Calculated properties

rhombohedral CdZnSeTe in R3m, #160, As incorporated on the Se sublattice, 1 out of 7 / DFT-PBE / unit-cell edge length a 4.367 Å / length of lattice vector c 21.51 Å / average nearest-neighbor distance at the 4-coordinate dopant site 2.556 Å / per-atom volume change ΔV/V0 -0.101 %
PtAuZn2Ge2 in R3m / DFT-PBEsol / N(E) within ~0.4 eV of EF 0.366 states/eV per atom
LaYSi in I4/mmm, (100) surface, 4.4 Å film / optB88-vdW / computed VBM–CBM gap 0.00 eV
rhombohedral Ba₂LaRuO₆ (barium lanthanum ruthenium oxide) in R3̄, #148 / DFT-PBE / maximum local spin moment 1.903 μ_B; vs experiment: Ba2LaRuO6 (P-1): ordered moment = 1.96 μB (powder, for Ru, neutron diffraction)
CdSnAs2 in R-3m, (11-20) surface, 4.0 Å film / optB88-vdW / electron affinity χ 4.07 eV; vs experiment: CdSnAs2 (I-42d): electron affinity = 4.9 eV
trigonal YSc₂N₃ (yttrium scandium nitride) in P3̄m1, #164, neutral N interstitial, 24-atom cell, chemical potentials of the pure elements / DFT-PBE (remark: doubtful: it includes the strain energy of another functional's geometry) / energy of formation 3.65 eV
orthorhombic CoPtRhCuAl₈ in Cmmm, #65 / DFT-PBE / computed VBM–CBM gap 0.00 eV
Li3AuS2 in Ibam, (010) surface, 5.6 Å film / DFT-PBE / computed VBM–CBM gap 2.45 eV
HfSnS4 in P-3m1, neutral S vacancy (next to 3 Sn), 24-atom cell / PBE+D3(BJ) / average displacement of first-nearest-neighbor atoms away from the defect site 0.002 Å / maximum host-atom displacement 0.687 Å
cubic cobalt triantimonide in Im3̄, #204, neutral missing Sb atom, 32-site supercell / AM05 (remark: doubtful: the moment doesn't fit the electron count, so bands are partly filled on this k-mesh) / M_tot per cell 0.824 μ_B / maximum local spin moment 0.308 μ_B
tetragonal BaPtSi₃ (barium platinum silicide) in I4mm, #107, K incorporated on the Ba sublattice, 1 out of 5 / DFT-r2SCAN / unit-cell edge length a 4.402 Å / length of lattice vector c 10.06 Å / average nearest-neighbor distance at the 17-coordinate dopant site 3.345 Å / per-atom volume change ΔV/V0 -1.083 %
triclinic CsZnBP₂O₈ in P1̄, #2 / DFT (LDA) / unit-cell edge length a 7.434 Å / cell length b 7.670 Å / length of lattice vector c 7.869 Å / theoretical density 3.738 g/cm³ / average nearest-neighbour interatomic distance 1.638 Å / mean P–neighbor distance (4 nearest neighbors) 1.539 Å; vs experiment: a = 7.506, b = 7.914, c = 8.038 Å (on the paper's own axes), density = 3.545 g/cm³ (triclinic, calculated from X-ray cell)